First-principles data

compound, symmetry, case, method, remark, result, lab value
Mg2In4AlZnSn4, I222, -, r2SCAN, -, lattice constant a 6.483 angstrom; lattice constant b 6.492 angstrom; c 14.15 angstrom; theoretical density 5.994 g/cm3; nearest-neighbor distance averaged over all atoms 2.923 angstrom; smallest first-neighbour distance of indium 2.986 angstrom, -
MgCs2SiTeSe3, Cm, -, HSE06, -, onset of the high-absorption region (α ≥ 10/μm) 3.917 eV; optical reflectivity at a wavelength of 589 nm 16.50 %; optical constant n at 589 nm 2.368; k (589 nm) 0.000; optical constant n at 193 nm 2.510; k (193 nm) 1.735, -
L10 PtFe, P4/mmm, -, LAK, not the ground state, mean atomic volume 14.5 Å^3/atom, volume = 13.80 Å³/atom (diffraction)
Co4AsP3O4, #8, -, PBEsol, -, me* 0.87 m₀, -
WNi5Al4, P4/mmm, on the lattice of WIr5Al4, r2SCAN, -, nearest-neighbor distance averaged over all atoms 2.600 angstrom; first-shell ⟨d⟩ at the Ni site 2.765 angstrom, -
Cs4Se2TeS3, Cc, P1 order with 62% unlike pairs, PET-MAD-S 1.6 (machine-learned potential), -, elastic Debye temperature θD 126.5 K, -
strontium magnesium rhodium oxide Sr2MgRhO6, #148, -, SevenNet-l3i5 (machine-learned potential), without LO-TO splitting, ω_max(Γ) 666 1/cm, -
gold copper phosphide Au2CuP, #123, -, r2SCAN, -, theoretical density 12.98 g/cm3; nearest-neighbor distance averaged over all atoms 2.740 angstrom; lattice constant a 3.352 angstrom; c 5.558 angstrom; average distance from the P site to its 14 nearest neighbors 2.932 angstrom, -
Co-Fe-Pt compound Co3Fe2Pt, #156, -, MACE-MPA-0 (machine-learned potential), -, ΔEf 0.06 eV atom⁻¹, -
In2Al4As5P, #156, -, PBEsol, -, me* 0.09 m₀, -
lithium yttrium ruthenium oxide LiY2RuO6, #14, keeping the LiLa2RuO6 lattice, HSE06, -, net spin moment 0.30 μ_B/atom, -
Ta-Nb-W-Co compound TaNb2WCo8, #156, -, HISS, -, calculated bandgap 0.00 eV, -
Cd-Ir-Au-In compound Cd4IrAuIn2, #187, -, r2SCAN, -, N(E) within ~0.2 eV of EF 0.243 states/eV per atom, -
FeCoPdNi, P2/m, +0.5% biaxial strain in the (001) plane, LAK, "doubtful: the run may have ended in a false, metastable or unconverged electronic or spin state", net spin moment 1.48 μ_B/atom, "unstrained Fe0.25Co0.25Ni0.25Pd0.25 (alloy, Fm-3m): saturation moment per atom = 1.458 μB (50 K, isothermal magnetization curve)"
tin rhenium sulfide SnReS4, #10, keeping the SnReSe4 lattice, rev-vdW-DF2, -, net spin moment 0.15 μ_B/atom, -
gold thallium chloride AuTlCl4, #12, keeping the AuTlBr4 lattice, PBE0, -, calculated lowest direct bandgap 3.563 eV, -
B2 NiTi, -, under 4 GPa, vdW-DF-cx, -, N(E) within ~0.2 eV of EF 1.365 states/eV per atom; mean carrier speed at the Fermi energy 3.478 10⁵ m/s, -
C6Cl4O2, P21/c, at 1.5 GPa, DD-PBE0, -, calculated lowest direct bandgap 3.389 eV, -
scandium palladium antimonide ScPd2Sb, #225, -, MACE-MPA-0 (machine-learned potential), -, mean atomic volume 17.9 Å^3/atom, -
Hf-Fe compound Hf3Fe, #62, -, r2SCAN, -, N(E) within ~0.4 eV of EF 0.998 states/eV per atom; relative energy E_rel (reference: Cmcm structure) 21.81 meV per atom, -
Mn3Co4Pt3, P3m1, -, LDA, "doubtful: the run may have ended in a false, metastable or unconverged electronic or spin state", net spin moment 0.59 μ_B/atom, -
C2H12Tl2N2, #14, -, r2SCAN+D4+SOC, -, ΔEf 0.10 eV atom⁻¹, -
Y4GeBiSe2, Imma, -3% biaxial strain in the (001) plane, PET-MAD-S 1.6 (machine-learned potential), -, mean atomic volume 25.1 Å^3/atom, -
Mg2SnZnO4, P2/m, -, PBEsol, doubtful, harmonic mean of the directional hole effective masses 0.858 m₀, -